First-principles data

compound  space group  system  functional  remark  result  lab value
thallium tetrafluoroaluminate (TlAlF4)  P4/mmm, tetragonal  uniaxial strain ε = +1.5% along [001]  DFT (PBEsol)  -  mean ε_trans -0.223 %  -
Sc2Se3  R-3m  -  PBE+D3(BJ)  -  B0 39 GPa  -
anti-CdCl2-type Cs2O  R-3m  at 2 GPa  HSE06@PBE  -  calculated direct band gap 3.560 eV  Cs2O (R-3m) at ambient pressure: smallest direct gap 2.2 eV (powder, 4.2 K, optical absorption)
cubic perovskite lead hafnate  -  relaxed from Pmmm  AM05  -  calculated bandgap 2.43 eV  PbHfO3 (perovskite, Pbam): band gap 3.4 eV (optical measurement)
NiFe  C2/m  +1.5% biaxial strain in the (001) plane  DFT (PBEsol)  doubtful  ΔE vs. the undeformed cell 4.492 meV/atom  -
GeBi3SbTe7  P3m1, trigonal  -  rVV10  -  harmonic average of the effective mass of holes over crystal directions 0.089 m_e  -
KLaAl2As2  Pm, monoclinic  -  HSE06@PBE  doubtful: the step to a band edge, which was taken from another method's bands, may not hold here  calculated direct band gap 0.432 eV  -
TiGe  F-43m, cubic  fixed SnGe cell  PET-OMAD-S (machine-learned potential)  without LO-TO splitting  highest Γ-point phonon frequency 182 cm^-1  -